crystal, symmetry, system, method, remark, result, experiment
tetradymite-type Bi2SeTe2, R-3m, -, rVV10, -, formation energy -0.30 eV/atom, "formation enthalpy = -112 kJ/mol, or -0.232 eV/atom"
monoclinic Pb1 Pt3 Sb1 Zn1, P2_1/m, -, HSE06 hybrid DFT, -, calculated band gap 0.00 eV, -
trigonal Co1 Pt2 Si3 Ti3, P3m1, +2% biaxial strain in the (0001) plane, PET-OMAD-S (machine-learned potential), -, "energy relative to the unstrained cell 6.458 meV/atom; mean in-plane stress, positive in tension 3.152 GPa", -
CsCl-type CoSi, Pm-3m, "+1% uniaxial strain along [111], other dimensions held", r2SCAN meta-GGA, -, "density of states within about 0.2 eV of the Fermi level 0.410 states/eV per atom; mean Fermi velocity 3.007 10⁵ m/s; spin polarisation near the Fermi level -56.14 %; largest spin moment on one atom 0.980 μB; energy relative to the unstrained cell -0.585 meV/atom; uniaxial stress, positive in tension 3.458 GPa", -
tetragonal ordered Hf0.75Zr0.25O2, P-4m2, -, TPSS, doubtful: it includes the strain energy of another functional's geometry, formation energy -3.55 eV/atom, -
KCN5O2, Cc, -1% biaxial strain in the (001) plane, r2SCAN meta-GGA, doubtful, electron effective mass 5.31 m_e, -
tetragonal C4 Nb1 Ru5, P4/mmm, -, LAK, doubtful, density of states within about 0.2 eV of the Fermi level 0.616 states/eV per atom, -
zinc-blende CdTe, F-43m, +4.5% shear strain between [001] and [110], MS0, -, calculated smallest direct gap 0.835 eV, "unstrained CdTe (F-43m): band gap = 1.51 eV (single crystal, 300 K, optical absorption)"
CrCu3, I4/mmm, on the lattice of CrAl3, PET-OMat-S (machine-learned potential), -, shear modulus (Hill average) 29.73 GPa; Young's modulus (Hill average) 76.87 GPa; Poisson's ratio (Hill average) 0.293, -
rhombohedral Co3 Ni1 Pt1, R3m, -, DFT (PBEsol), without LO-TO splitting, highest zone-center phonon 280 cm-1, -
tetragonal Br5 Cl1 Cr1 Cs2, I4mm, -2.4% biaxial strain in the (001) plane, SOGGA, -, magnetic moment 0.24 μB/atom, -
monoclinic Al1 As1 Ga3 N3, Pm, on the lattice of Ga3AlN3P, r2SCAN meta-GGA, -, mean distance to the nearest neighbour 1.990 Å; mean distance from the As site to its 4 nearest neighbours 2.283 Å, -
trigonal ordered In0.25Ga0.375Al0.375As, P3m1, P3m1 order with 0% unlike pairs, GFN1-xTB (tight binding), -, volume 23.5 Å³/atom, -
tetragonal Pt8 Rh1, I4/mmm, +1.5% uniaxial strain along [001], r2SCAN meta-GGA, -, "density of states within about 0.2 eV of the Fermi level 1.821 states/eV per atom; energy relative to the unstrained cell 1.658 meV/atom; uniaxial stress, positive in tension 2.320 GPa", -
anosovite-type Ta3N5, -, "+3% uniaxial strain along [100], other dimensions held", r2SCAN meta-GGA, -, "hole mass (harmonic mean over directions) 0.586 m_e; energy relative to the unstrained cell 14.12 meV/atom; uniaxial stress, positive in tension 11.86 GPa", -
cubic Kr, Fm-3m, -, MN15-L, -, electron effective mass 0.66 m_e, "Kr (solid, Fm-3m): electron mass = 0.5 m_e (from Wannier series of methyl iodide impurity, impurity absorption spectra)"
tetragonal Hf5 In4 Ir1, P4/mmm, -, MS0, -, density of states within about 0.2 eV of the Fermi level 0.672 states/eV per atom, -
trigonal Pt1 Se6 Sn1 Ti1, P312, -, rev-vdW-DF2, -, volume 23.9 Å³/atom, -
tetragonal Co2 Ga1 Mn1, P4/mmm, started as P4/mmm (form 1), r2SCAN meta-GGA, -, density of states within about 0.2 eV of the Fermi level 0.786 states/eV per atom; mean Fermi velocity 2.798 10⁵ m/s; shear modulus (Hill average) 94.35 GPa; Young's modulus (Hill average) 236.5 GPa; elastic constant C11 235.7 GPa; elastic constant C12 112.0 GPa, -
monoclinic Bi1 Ni1 Sb1 Sn1, Pm, -, DFT (PBEsol), -, formation energy 0.20 eV/atom, -
CO2 phase III, -, -, r2SCAN+D3(BJ), doubtful: two programs disagree under rVV10, volume 13.9 Å³/atom, "CO2 (Pa-3): volume = 14.82 Å³/atom (150 K, diffraction)"
tetragonal Ge1 Ni4 Ti1 Zn2, P4/mmm, P4/mmm order with 67% unlike pairs, HSE06 hybrid DFT, -, calculated band gap 0.00 eV, -
trigonal Ni1 Pt2 Si2, P3m1, -, LAK, doubtful: it includes the strain energy of another functional's geometry, formation energy -0.26 eV/atom, -
ScHfNO2, I212121, -, TM, -, electron effective mass 0.61 m_e, -